Simulation summary

Experimentally, Nd2NiB10 (Pbam) has a = 5.625, b = 11.207, c = 4.182 Å (diffraction, on the paper's own axes). Within GGA-PBE, Nd2NiB10 in Pbam is found to have a lattice constant a of 5.627 Å, a lattice constant b of 11.23 Å and a lattice constant c of 4.195 Å. Within GGA-PBE, CuScTe2 in P3m1, No. 156 (ε_[11-20] = -1%, uniaxial) is found to have a lattice constant a of 4.236 Å, a lattice constant c of 6.813 Å, a density of 5.744 g/cm³, a mean distance to the nearest neighbour of 2.665 Å, a shortest distance from Sc to its first shell of neighbours of 2.907 Å and a longest distance from Sc to its first shell of neighbours of 3.026 Å. In experiments on TaN (P-6m2), the volume is 10.78 Å³/atom (diffraction). WC-type tantalum nitride was studied in r²SCAN, where its volume equals 11 Å³ per atom. TiCaSc2O6 in R3, No. 146 was studied in GGA-PBE, where its energy of formation equals -3.3 eV per atom. Within PBE+D3(BJ), ordered AlSe0.5S0.5 in P-6m2, No. 187 (-1.5% isotropic strain within the (0001) plane) (remark: without LO-TO splitting) is found to have a top optical phonon of 493 cm⁻¹. Experimentally, unstrained TiO2 (anatase, I41/amd) has an electron mass of 1 m_e (single crystal). titanium dioxide(B) (ε_[010] = +2%, uniaxial) was studied in GFN1-xTB (tight binding) (remark: doubtful), where its mean electron mass equals 2.57 electron masses. MoNbSe2Te2 in P2/m, No. 10 was studied in rSCAN (remark: doubtful: it includes the strain energy of another functional's geometry), where its energy of formation equals -0.5 eV per atom. Within GGA-PBEsol, MoSi2-type Au2Al is found to have a volume of 16 Å³ per atom. Within GGA-PBEsol, Sn6SiO8 in P63mc (-0.8% biaxial strain in the (0001) plane) is found to have an energy relative to the unstrained cell of 0.828 meV/atom and a mean in-plane stress, positive in tension of -0.716 GPa. ordered Ge1.5Sn1.5N4 in Cc, No. 9 was studied in GGA-PBE, where its density equals 5.467 g/cm³, its mean distance to the nearest neighbour equals 1.909 Å, its lattice constant a equals 8.752 Å, its lattice constant b equals 15.03 Å, its lattice constant c equals 6.340 Å and its β of the conventional cell equals 91.00 °. Within LDA, AlCoRuTa in P4mm, No. 99 (4 GPa) is found to have a density of states within about 0.2 eV of the Fermi level of 0.571 states/eV per atom and a mean Fermi velocity of 3.383 10⁵ m/s. ordered CdS0.8Se0.2 in Cm, No. 8 was studied in r²SCAN, where its mean electron mass equals 0.14 electron masses. Within GGA-PBEsol, CdMgSSe in Pmm2 is found to have a volume of 25 Å³ per atom. Within GGA-PBE, WTi2HfN4 in P3m1, No. 156 (4.5 GPa) is found to have a lattice constant a of 2.948 Å, a lattice constant c of 10.78 Å, a density of 10.52 g/cm³ and a mean distance to the nearest neighbour of 2.130 Å. TiSi2O6 in C222, No. 21 was studied in LDA (remark: doubtful), where its mean electron mass equals 3.07 electron masses. Within GGA-PBEsol, Bi6YNa in P4/mmm, No. 123 (1.5 GPa) is found to have a volume of 28 Å³ per atom. Within PET-OMAD-S (machine-learned potential), ZrTiC2 in Pmmn (remark: doubtful: it relaxed to a cell whose proportions differ from the given one's by over 8%) is found to have a shear modulus (Hill average) of 146.0 GPa and a Young's modulus (Hill average) of 358.5 GPa. Within GGA-PBEsol, WCuPb2O6 in I4/m, No. 87 is found to have an energy of formation of -1.5 eV per atom. Within GGA-PBEsol, an atomically thin sheet of ordered MoS0.5Se1.5 (remark: doubtful) is found to have an electron affinity of 4.1 eV. LiTlBr2 in P4/mmm was studied in HSE06@PBE, where its calculated band gap equals 2.5 eV. Within RPBE, an atomically thin sheet of hafnium disulfide is found to have an electron affinity of 5.1 eV. AlCuPtRh in F-43m, No. 216 (6 GPa) was studied in GGA-PBE, where its volume equals 14 Å³ per atom. Within optB88-vdW, GaNi2La2As in Imm2, No. 44 is found to have a volume of 21 Å³ per atom. Within PET-OMat-S (machine-learned potential), ordered MnS0.5Te0.5 in Cm, No. 8 is found to have a lowest optical phonon at the zone centre (negative if imaginary) of 34.28 cm⁻¹. Within GGA-PBEsol, Zr2N2O in P1 (-4.5% uniaxial strain along [001], other dimensions held) is found to have a mean electron mass of 0.82 electron masses. Within GGA-PBE, ordered Ba0.5Sr0.5TiO3 in R3m, No. 160 (-1% isotropic strain within the (0001) plane) is found to have a strain normal to the (0001) plane of 0.393 %. GeSi5 in Pmma, No. 51 (4.5 GPa) was studied in GW (G₀W₀@PBE), where its calculated band gap equals 1.0 eV. BiCuSeO in P4/nmm (at 2.5 GPa) was studied in r²SCAN (remark: without LO-TO splitting), where its top optical phonon equals 433 cm⁻¹. Within HSE06@PBE, Pb2ZrHfO6 in R3m is found to have a calculated band gap of 4.1 eV. MnPtTe2 in Pmma (+1% uniaxial strain along [100]) was studied in HSE06, where its net moment equals 1.0 μB per atom. Zn2HgCd3Te6 in Cm, No. 8 was studied in HSE06@PBE, where its calculated smallest direct gap equals 1.124 eV. cristobalite-type BAsO4 in I-4 (+3% biaxial strain in the (001) plane) was studied in HSE06@PBE, where its calculated band gap equals 6.3 eV.